Simulation summary

We ran DFT-PBEsol on a neutral C monovacancy (V_C) (2-fold site) in rhombohedral B4C (30-atom supercell, C-rich conditions) and found that its formation energy is 0.5 eV.
We ran DFT-PBE on a Sc-on-Ti substitution (Sc_Ti) (site 1 of 2) in ordered TiSi0.75Ge0.25 (space group Cmmm, orthorhombic) (25% Sc doping) and found that its density of states within about 0.4 eV of the Fermi level is 0.719 states/eV per atom.
When the CCrMoN (11-20) surface (space group P-6m2, hexagonal) (6.9 Å thin film) is calculated with DFT-PBE (remark: doubtful), the density of states within about 0.2 eV of the Fermi level is 0.630 states/eV per atom.
We ran LAK on a 2D sheet of Hf2SSeTe2 (remark: doubtful) and found that its ionization potential is 4.7 eV.
As measured, AsGa (zinc-blende, F-43m) has a surface energy of 0.86 J/m² ((110) face). We ran DFT-PBE on the WZ AsGa (10-10) surface (7.0 Å thin film) and found that its surface energy is 0.5 J/m2.
We ran PET-MAD-S 1.6 (machine-learned potential) on WMo3N4 (space group P-3m1) and found that its bulk modulus is 281 GPa.
Experimentally, Mo0.5W0.5Se2 (monolayer, P63/mmc) has an optical gap of 1.57 eV (monolayer, 300 K, photoluminescence). When a sheet of WMoSe4 (space group Pmma) (1 layer) is calculated with DFT-HSE06, the theoretical band gap is 2.1 eV.
We ran DFT-r2SCAN on Al3Ru2 (space group I4/mmm, tetragonal) and found that its density of states within about 0.4 eV of the Fermi level is 0.275 states/eV per atom.
When the ordered Sn0.5Ge0.5O2 (100) surface (space group Cmmm, orthorhombic) (12.9 Å thin film) is calculated with MACE-MPA-0 (machine-learned potential), the surface energy is 1.0 J/m2.
Measurements on SrTiO3 (cubic perovskite, Pm-3m) find an ionisation energy of 7.5 eV ((001) face, photoelectron spectroscopy). When the (100) surface of tetragonal SrTiO3 (space group I4/mcm) (8.2 Å film) is calculated with DFT-PBEsol, the ionization potential is 6.2 eV.
We ran r2SCAN+rVV10 on a neutral Hf monovacancy (V_Hf) (next to 6 Se) in ordered HfSe1.5Te0.5 (space group P2_1/m, monoclinic) (24-site supercell, all Δμ = 0 relative to the elemental phases) (remark: doubtful: it includes the strain energy of another functional's geometry) and found that its formation energy is 6.8 eV.
When the (110) surface of Ca3CdO4 (space group P4/mmm) (11.9 Å film) is calculated with DFT-PBE, the ionization potential is 3.8 eV.